Calculated properties

Within LDA, intermetallic BaMg₃ in P6₃/mmc, No. 194 is found to have a calculated electronic band gap of 0.0 eV. Within OFR2, intermetallic Pd₂Ni in I4/mmm, No. 139 (uniaxially strained by +2% along [001]) is found to have a calculated electronic band gap of 0.0 eV. Within DD-r2SCANH, cinnabar (mercuric sulfide) (biaxially strained by +2% in the (0001) plane) is found to have a calculated electronic band gap of 2.5 eV. Experimentally, unstrained HgS (P3221) has a band gap of 2.0 eV. Within vdW-DF-C09, intermetallic Ti₃Mg₂ in R-3m, No. 166 is found to have a calculated electronic band gap of 0.0 eV.